Calculated properties

According to r2SCAN, rhombohedral MnCN2 (manganese carbodiimide) in R-3m, No. 166 has a largest local moment of 4.19 μB, a saturation magnetization of 0.00 T and an energy of the lowest non-ferromagnetic order relative to the ferromagnetic state of -65 meV per magnetic atom.

According to PBEsol, rhombohedral Li3Sc3MgCu4Ga4 in R3m, No. 160 has a volume of 15.0 Å³ per atom.

At the r2SCAN+rVV10 level, monoclinic TiGeNbTe4 in Cm, No. 8 shows a magnetization M of 0.15 μB/atom.

According to r2SCAN, orthorhombic MgMoO in Ima2, No. 46 has a density ρ of 5.53 g/cc, a signed distance to the hull of all other phases (positive above) of 908 meV atom⁻¹, a cohesive energy of 4.47 eV atom⁻¹ and a total DOS at the Fermi energy of 0.33 per eV per atom.

According to r2SCAN, orthorhombic MoO2 (molybdenum dioxide) in Pnma, No. 62 (no spin) has a volume of 11.3 Å³ per atom. As measured, MoO2 (P21/c) has a volume of 10.96 Å³/atom (diffraction).

According to r2SCAN, the (110) surface of ScPtAl in I4mm has a workfunction of 3.89 eV.

At the r2SCAN+rVV10 level, orthorhombic BaHfSe3 in Pnma, No. 62 shows a density ρ of 6.79 g/cc, a signed distance to the hull of all other phases (positive above) of -33 meV atom⁻¹ and a cohesive energy of 5.35 eV atom⁻¹.

At the HSE06 level, Ruddlesden–Popper Sr3V2O7 shows a formation energy per atom of -2.90 eV atom⁻¹.

According to r2SCAN, rhombohedral NiSi9 in R-3m, No. 166 has a signed distance to the hull of all other phases (positive above) of 22 meV atom⁻¹ and a total DOS at the Fermi energy of 0.08 per eV per atom.

At the r2SCAN level, tetragonal W2RhZn in P4/nmm, No. 129 shows a density ρ of 15.15 g/cc, a signed distance to the hull of all other phases (positive above) of 275 meV atom⁻¹, a cohesive energy of 5.68 eV atom⁻¹ and a total DOS at the Fermi energy of 0.69 per eV per atom.

According to r2SCAN, rhombohedral Sr9Mo7O24 in R-3, No. 148 has a largest local moment of 1.18 μB, a saturation magnetization of 0.09 T, an unsigned degree of spin polarisation at E_F of 90 % and an energy of the lowest non-ferromagnetic order relative to the ferromagnetic state of -18 meV per magnetic atom.

According to r2SCAN, Co9H5 in I4/mmm has a bulk modulus of 223 GPa.